* Fe₂Ni₅ (100) in C2/m, 15.0 Å film: EAM (force field) surface energy σ 1.99 J/m2
* Ba₅P₄ in Cmce, La substitutional on Ba (14-fold site), 1 in 20: DFT (PBEsol) total spin magnetic moment of the cell 1 μ_B, highest spin moment of any atom 0.203 μ_B
* La₂Ni₂O₅ in C2/c, S substitutional on O (4-fold site), 1 in 20: PBEsol+DMFT (remark: doubtful: the cells may be in different spin or electronic states, so their differences needn't come from the stated change) largest paramagnetic-state d-shell local moment at long times 1.786 μ_B, largest instantaneous d-electron local moment 1.860 μ_B
* MgRh₄Zn₂Ge in P4/mmm: DFT-LDA DOS near EF (about ±0.4 eV) 0.342 states/eV per atom
* MgZr4Zn in P4/mmm: DFT (PBEsol) second-order elastic constant C33 88.26 GPa, second-order elastic constant C44 45.73 GPa, Poisson's ratio (Hill) 0.363, longitudinal acoustic velocity (polycrystalline average) 4.168 km/s, transverse wave speed cT in a polycrystalline solid 1.932 km/s, θD from elastic constants 235.4 K
* Pt₂NiAgCu₈ in P2/m: r2SCAN meta-GGA a-axis lattice constant 5.201 Å, lattice constant b 3.693 Å, length of lattice vector c 8.180 Å
* keatite (SiO₂) in P4₃2₁2, Se substitutional on Si (site 1 of 2), 1 in 12: r2SCAN meta-GGA a-axis lattice constant 7.315 Å, average distance from the impurity site to the 4 nearest atoms 1.827 Å
* KNi2Sb2P2 in Immm, (100) surface, 6.3 Å film: DFT (PBEsol) work function φ 3.93 eV
* SrMg₂As₂ (101̄1) in P3̄m1, 10.1 Å film: HISS CBM depth below vacuum 1.96 eV
* Mg₅Y₃ in Cmmm, Li substitutional on Mg (site 3 of 3), 1 in 20: SG4 DOS near EF (about ±0.4 eV) 0.868 states/eV per atom
* MgYAu₂ in P4/mmm: r2SCAN meta-GGA second-order elastic constant C33 132.1 GPa, second-order elastic constant C44 36.12 GPa, Poisson's ratio (Hill) 0.330, longitudinal acoustic velocity (polycrystalline average) 3.563 km/s, transverse wave speed cT in a polycrystalline solid 1.796 km/s, θD from elastic constants 219.4 K
* ScRuIn in I4mm: r2SCAN meta-GGA (remark: doubtful: the gap is so narrow that the bands may be inverted) electron band mass 2.96 m_0
* K₂TeBr₄I₂ (001) in C2/m, 6.4 Å film: GAM CBM depth below vacuum 3.78 eV
* InGaP₂ in P1, Si substitutional on Ga (site 2 of 2), 1 in 8: DFT (PBEsol) calculated largest Eg near the Fermi energy 0.956 eV, calculated E_LUMO − E_HOMO 0.000 eV [observed: undoped InGaP2 (alloy, F-43m): band gap = 1.9 eV (295 K)]
* Si₂CGe (100) in Fmm2, 7.0 Å film: HSE06 hybrid DFT calculated bandgap 1.32 eV
* Li₂RuSnO₆ (100) in Pnn2, 7.4 Å film: vdW-DF (remark: doubtful) work function φ 6.03 eV
* Pd₂Te₃ in R3̄, neutral N in an interstitial position, 40-atom cell, Pd-rich: rev-vdW-DF2 (remark: doubtful: it includes the strain energy of another functional's geometry) E_f 2.93 eV
* TaNb4CN4 in I4mm, (110) surface, 8.8 Å film: r2SCAN meta-GGA work function φ 3.10 eV
* Cs₂Hg₂Br₂ICl₃ in Pm: GAM electron band mass 0.50 m_0
* Au₂AgZn (101̄0) in R3̄m, 8.4 Å film: r2SCAN meta-GGA (remark: doubtful: the cells may differ in a second way, such as a distortion that only some of them made, so their differences needn't come from the stated change) surface energy σ 0.88 J/m2
* PtNi2Ge4 in R-3m: DFT (PBEsol) formation energy -0.34 eV atom⁻¹
* Ta₂NbMo₈ (100) in C2/m, 7.8 Å film: DFT (PBEsol) DOS near EF (about ±0.2 eV) 1.034 states/eV per atom
* wolframite-type GaTaO4 in P2/c, (010) surface, 11.2 Å film: HISS+SOC calculated bandgap 5.72 eV [observed: bulk GaTaO4 (P2/c): band gap = 4.61 eV (powder, diffuse reflectance)]
* CaPd₃Si₂ in Imm2, Hf substitutional on Ca (site 2 of 2), 1 in 6: HSE06 hybrid DFT substitution energy E_sub 1.74 eV
* Ca2Ag in I4/mcm, (101) surface, 12.2 Å film: HSE06 hybrid DFT work function φ 2.86 eV
* Y₃ZnN in Cmcm: SevenNet-0 (machine-learned potential) formation energy -0.86 eV atom⁻¹
* HfPd₂In in P4/mmm, neutral In-on-Pd antisite defect, 32-atom cell, from the pure elements: PET-OMAD-S (machine-learned potential) E_f 1.58 eV
* EuRu₂As₂ (101) in I4/mmm, 7.7 Å film: DFT (PBEsol) work function φ 4.63 eV
* MgWRh₂ (110) in P4/mmm, 6.1 Å film: r2SCAN meta-GGA avg. NN distance rNN 2.637 Å, film thickness measured between the outermost atomic centers 4.635 Å, minimum distance between any two atoms 2.572 Å
* Pt2PdSn6 in P-3m1, (10-10) surface, 3.9 Å film: HSE06 hybrid DFT calculated bandgap 0.00 eV
* Rh₄Co₅ (100) in I4/mmm, 7.7 Å film: WC (remark: doubtful: it includes the strain energy of another functional's geometry) surface energy σ 2.87 J/m2
* Ti₂TaGe₆ in C222: r2SCAN meta-GGA a-axis lattice constant 4.931 Å, lattice constant b 8.519 Å, length of lattice vector c 6.780 Å, density 8.308 g/cm^3, avg. NN distance rNN 2.658 Å, average bond length from Ge to its 10 closest atoms 2.773 Å